Calculated properties

compound & symmetry & case & theory & remark & result & experimental value \\
\hline
Si₅C₃ & - & 2D form & r2SCAN & - & average in-plane Young's modulus Y2D 132.4 N/m & - \\
Y2ScAlN4 & R-3m & - & SevenNet-0 (machine-learned potential) & without LO-TO splitting & highest optical phonon frequency at Γ 640 cm-1 & - \\
GaAl₃N₄ & P4̄2m, #111 & Pb_Ga, under -3% of biaxial strain in the (001) plane, 1 in 4 & HSEsol & - & theoretical widest gap in the density of states around EF 2.377 eV; theoretical occupied-unoccupied gap 0.662 eV; total spin magnetic moment of the cell 0.981 μ_B; largest atomic spin magnetic moment 0.149 μ_B & Al0.75Ga0.25N (alloy, wurtzite, P63mc): band gap 5.25 eV (film, 300 K, deep-UV photoluminescence) \\
GeSi₃ & R3m, #160 & (112̄0) slab, 7.8 Å film, hydrogen-capped & PBEsol & - & centre-to-centre vertical distance between the film's highest and lowest atoms other than hydrogen 5.839 Å; shortest distance between non-H atoms 2.339 Å & - \\
Ti₃VSi₂Ge₂ & Pmmm, #47 & In_Ge, 1 in 8 & r2SCAN & - & density of states N(E) averaged over approximately EF ± 0.4 eV 0.606 states/eV per atom & - \\
LaAu & Pm3̄m, #221 & (110) slab, 10.5 Å film & PBEsol & - & average nearest-neighbor distance 3.057 Å; geometric slab thickness excluding atomic radii 8.069 Å; smallest interatomic separation 3.043 Å & - \\
HfZrO4 & P21 & - & PBEsol & - & a 5.026 Å; unit cell dimension b 5.046 Å; c-axis length 5.232 Å & - \\
Al₃In₂GaTe₃Se₃ & - & 2D form & rSCAN & doubtful & electron affinity (EA) 3.5 eV & - \\
Ta₂O₅ & Cmmm, #65 & (010) slab, 19.7 Å film & r2SCAN & - & electron affinity (EA) 4.5 eV & Ta2O5 (phase not stated): electron affinity 3.3 eV \\
SnMgO₂ & P2₁/m, #11 & Snᵢ×, 32-atom cell, from the pure elements & r2SCAN & - & E_f 2.8 eV & - \\
NaHS & - & (100)-oriented film, about 11 Å thick (on the ordered crystal's own axes), with Ag for the outermost Na & LDA+SOC & - & electron affinity (EA) 4.3 eV & - \\
Cd₂Zn₂SeS₃ & Fmm2, #42 & - & PBE & - & Se–neighbour distance averaged over the 4 closest atoms 2.568 Å & - \\